Calculated properties

NaLiTaNbO6 [R3, no. 146], +3.6% (0001) biaxial strain, out-of-plane dimension fixed
functional: HSE06@PBE
calculated smallest direct gap: 4.901 eV

ordered AlP0.5As0.5 [R3m, no. 160], 4 GPa
functional: DFT-LDA
hole mass (harmonic mean over directions): 0.288 m_e

MgV4Ge11 [P4mm, no. 99]
functional: GGA-PBE
largest spin moment on one atom: 2.070 μB

HfMoN2 [P3m1], on the lattice of TiMoN2
functional: PW91
density of states within about 0.2 eV of the Fermi level: 0.474 states/eV per atom

InAlB2N4 [R3m, no. 160]
functional: GGA-PBE
calculated smallest direct gap: 0.922 eV

rosiaite-type CaSb2O6
functional: GLLB-SC
calculated band gap: 5.59 eV
experimental value: band gap = 3.6 eV (layered structure)

InSnPBr [R3m]
functional: vdW-DF-cx
density of states within about 0.2 eV of the Fermi level: 0.459 states/eV per atom
mean Fermi velocity: 4.908 10⁵ m/s

Fe2Ni3 [R-3m, no. 166], (0001)-plane biaxial strain: +1.5%
functional: r²SCAN+rVV10
magnetic moment: 1.53 μB/atom
experimental value: unstrained Fe0.4Ni0.6 (alloy, Fm-3m): saturation moment per atom = 1.45 μB

SrRuO3 [I4/mcm, no. 140]
functional: GGA-PBEsol
density of states within about 0.2 eV of the Fermi level: 0.988 states/eV per atom
largest spin moment on one atom: 0.000 μB
experimental value: SrRuO3 (Pnma): ordered moment = 1.4 μB (for Ru, at a low temperature, by neutron diffraction, on a powder)

PdPt3 [R-3m, no. 166], keeping the PdNi3 lattice
functional: PW91
calculated band gap: 0.00 eV

Pb3HfZr2O9 [Cmmm, no. 65]
functional: GGA-PBE
remark: doubtful: it includes the strain energy of another functional's geometry
formation energy: -2.49 eV/atom

Sn2GeSiO8 [P2, no. 3]
functional: SevenNet-0 (machine-learned potential)
formation energy: -1.86 eV/atom